Simulation summary

At the PET-OMAD-S (machine-learned potential) level, α-cristobalite silica [P4₁2₁2, tetragonal] (under 3 GPa) shows a stiffness matrix element C44 of 67.92 GPa, a Voigt-Reuss-Hill Poisson ratio ν_VRH of 0.029, a polycrystalline longitudinal sound velocity of 5.420 km/s, an aggregate shear-wave velocity VS of 3.774 km/s and a Debye temperature (elastic) of 526.7 K. As measured, SiO2 (P41212) at ambient pressure has a C44 of 67.2 GPa (single crystal, Brillouin scattering). As measured, SiO2 (amorphous, vitreous silica) at ambient pressure has a transverse speed of sound of 3750 m/s, or 3.75 km/s (ultrasonics). As measured, SiO2 (cristobalite, P41212) at ambient pressure has a Debye temperature of 475 K (low-temperature limit). As measured, SiO2 (low cristobalite, P41212) at ambient pressure has a Poisson's ratio of -0.166. As measured, SiO2 (quartz, P3121) at ambient pressure has a longitudinal speed of sound of 5900 m/s.
According to Stillinger-Weber (force field), cubic cadmium selenide [F-43m, cubic] (+1.6% equibiaxial strain in (111)) has a strain energy per atom of 4.892 meV atom⁻¹ and a ⟨σ∥⟩ (tension positive) of 1.733 GPa.
At the DFT (PBEsol) level, TiRu₂Al [P4/mmm, tetragonal] shows a ρ(300 K) of 10.6 μΩ-cm.
At the DFT (PBEsol) level, AlNbCP [P3m1, trigonal] shows a theoretical band gap Eg of 0.00 eV.
According to DFT (PBEsol), perovskite KZnF3 [Pm-3m] (at 6 GPa) has an arithmetic mean of the Voigt and Reuss shear moduli of 43.43 GPa, a Hill-averaged Young's modulus of 114.9 GPa, a stiffness matrix element C11 of 187.0 GPa, a stiffness matrix element C12 of 69.21 GPa and a stiffness matrix element C44 of 35.36 GPa. Measurements on KZnF3 (Pm-3m) at ambient pressure find a C11 of 134.5 GPa, a C12 of 52.7 GPa and a C44 of 38.1 GPa. Measurements on KZnF3 (cubic perovskite, Pm-3m) at ambient pressure find a shear modulus of 39.2 GPa (295 K, Hill average of measured single-crystal elastic constants, ultrasonic pulse).
At the DFT (PBEsol) level, LuInO₃ [R-3c, rhombohedral] shows a bulk modulus of 137 GPa.
At the hybrid DFT (HSE06) level, loellingite iron diarsenide (under 20 GPa) shows a theoretical band gap Eg of 1.26 eV. Experiment gives FeAs2 (marcasite/loellingite type, Pnnm) at ambient pressure a band gap of 0.2 eV (300 to 550 K, thermal gap, from slope Eg/2kT, resistivity vs temperature).
At the WC level, Ta [Im-3m] shows a volume per atom of 17.7 Å³ per atom. When it is measured, the volume is 18.06 Å³/atom (diffraction).